Simulation summary

Within rev-vdW-DF2, ordered PtS1.6Se0.4 (P-3m1, no. 164) is found to have a V/N of 19 Å³ per atom.

Within PBEsol, Sc2ZrPd (P4/mmm, no. 123) is found to have a bulk modulus K of 92 GPa.

TaTiAlMo5 (I4mm, no. 107) was studied in r2SCAN, where its density of states N(E) averaged over approximately E_F ± 0.2 eV equals 0.871 states/eV per atom.

CuBi2F8 (C2/m) was studied in r2SCAN, where its magnetization M equals 0.1 μ_B/atom.

Within PBEsol, In2Cu2Hf2Se5S (Pm) (+3% uniaxial strain along [100]) (remark: doubtful: the gap is so narrow that the bands may be crossed or inverted) is found to have a calculated E_g of 0.1 eV.

Within OFR2, Sc2Ga3 (Immm, no. 71) is found to have a density of states N(E) averaged over approximately E_F ± 0.2 eV of 0.699 states/eV per atom.

Within rMS-RPBEl, MnRu3Ga4 (P4/mmm, no. 123) (at the lattice parameters of MnFe3Ga4) is found to have a density of states N(E) averaged over approximately E_F ± 0.2 eV of 0.569 states/eV per atom, a spin polarization near E_F of -9.05 % and a largest single-site spin moment (m_max) of 2.265 μB.

Within PBEsol, inverse spinel Mg2TiO4 (Imma, no. 74) ((010)-plane biaxial strain: +1.5%) is found to have an average electron effective mass of 1.34 m_0.

IrCo2NiAl4 (R-3m, no. 166) was studied in MACE-MPA-0 (machine-learned potential), where its heat of formation equals -0.7 eV/atom.

IrIn2BiO8 (Cmmm, no. 65) ((001)-plane biaxial strain: -1.6%) was studied in r2SCAN, where its largest single-site spin moment (m_max) equals 1.145 μB, its strain-induced change in total energy equals 6.133 meV/atom and its avg. in-plane stress (+ = tension) equals -4.563 GPa.

FeBr2 (C2/m) was studied in PBEsol+SOC (remark: not the ground state), where its density of states N(E) averaged over approximately E_F ± 0.4 eV equals 1.040 states/eV per atom, its largest single-site spin moment (m_max) equals 3.436 μB and its largest single-atom μ_orb (magnitude) equals 0.106 μB. In the lab, FeBr2 (CdI2 type, P-3m1) shows an ordered moment of 4.4 μB (for Fe, extrapolated to 0 K).

Within optPBE-vdW, α-Bi2SeO5 is found to have a heat of formation of -1.3 eV/atom. In the lab, Bi2SeO5 (Aem2) shows a formation enthalpy of -884.5 kJ/mol (298.15 K, determinations scatter widely, none recommended, decomposition vapour pressure).

B19 WIr (Pmma, no. 51) (-1.2% [001] uniaxial strain) was studied in r2SCAN, where its V/N equals 15 Å³ per atom. In the lab, unstrained WIr (Pmma) shows a volume of 14.78 Å³/atom (diffraction).

Within PBEsol, SrTeWO6 (P3) (on the lattice of BaTeWO6) is found to have an elastic stiffness coefficient c33 of 51.43 GPa, an elastic stiffness coefficient c44 of 21.72 GPa, a ν_VRH of 0.278, a longitudinal sound velocity v_l (polycrystalline) of 3.735 km/s, a transverse sound velocity v_t of the polycrystalline aggregate of 2.071 km/s and a θ_D from the mean sound velocity of 272.1 K.

Ti3MnPd4 (P4/mmm, no. 123) was studied in PET-OMat-S (machine-learned potential), where its lowest Γ-point phonon frequency excluding acoustic modes (imaginary reported as negative) equals 55.17 cm-1.

YNi4B (P6/mmm, no. 191) ((0001)-plane biaxial strain: -0.5%) was studied in SCAN, where its density of states N(E) averaged over approximately E_F ± 0.4 eV equals 0.568 states/eV per atom.

Within r2SCAN+rVV10, Hf5PbSe8 (C2/m, no. 12) ((100)-plane biaxial strain: +1%) is found to have a V/N of 23 Å³ per atom.

C2H6N4Se2 (P2_1/c, no. 14) ((001)-plane biaxial strain: +1.5%) was studied in r2SCAN+D3(BJ), where its V/N equals 11 Å³ per atom.

Within r2SCAN+D3(BJ), NbO2 (P6_3/mmc, no. 194) is found to have a V/N of 12 Å³ per atom. In the lab, NbO2 (I41/a) shows a volume of 11.59 Å³/atom (diffraction).

Within LDA, Ge4SSe3 (Pm) (-1% uniaxial strain along [010]) (remark: doubtful: it relaxed to a cell whose proportions differ from the given one's by over 8%) is found to have an orientationally averaged effective hole mass (harmonic average) of 0.387 m_0, a strain-induced change in total energy of 0.448 meV/atom and a uniaxial stress σ (positive in tension) of -0.659 GPa.

Sr2NF (Fd-3m) was studied in HSE06, where its calculated minimum direct energy gap equals 2.481 eV.

Within MS2, NiAs-type ScTe (P6_3/mmc, no. 194) (-2.4% [11-20] uniaxial strain) is found to have a density of states N(E) averaged over approximately E_F ± 0.2 eV of 0.770 states/eV per atom, an average band velocity magnitude at E_F of 3.348 10⁵ m/s and a uniaxial stress σ (positive in tension) of -1.527 GPa.

Within TM, Sc3Sn (Pm-3m) is found to have a V/N of 22 Å³ per atom.

ordered In0.6Al0.4P0.8As0.2 (R3m, no. 160) was studied in SevenNet-0 (machine-learned potential), where its lowest Γ-point phonon frequency excluding acoustic modes (imaginary reported as negative) equals 33.19 cm-1.